Calculated properties

1. Sc2GaAlN4 in I-4, +0.8% (001) biaxial strain: HSE theoretical smallest valence-to-conduction band gap at the same k-point 4.206 eV
2. rock-salt TiN in Fm-3m, +2% biaxial strain in the (111) plane, other dimensions held: MEAM (force field) lowest ω_opt(Γ) (< 0 if imaginary) 510.8 cm-1
3. CdBe3SeTe3 in Amm2: HSE03 average volume per atom 24.0 Å3/atom
4. CrB-type tungsten monoboride, +1.2% [010] uniaxial strain: r2SCAN-L theoretical bandgap energy 0.00 eV; vs experiment: unstrained WB (Cmcm): band gap 0 eV (a metal, no gap)
5. SrPtCuZn in R3m: r2SCAN+D3(BJ)-ATM theoretical bandgap energy 0.00 eV
6. FeNi2HgN in P4/mmm: LDA (VWN) net magnetization 0.42 μ_B/atom
7. CGe7 in Pmm2: HSE average volume per atom 19.8 Å3/atom
8. alpha-VIr in Cmmm, +2.4% uniaxial strain along [010]: PET-OMat-S (machine-learned potential) average volume per atom 13.9 Å3/atom; vs experiment: unstrained VIr (Cmmm): volume 13.67 Å³/atom (diffraction)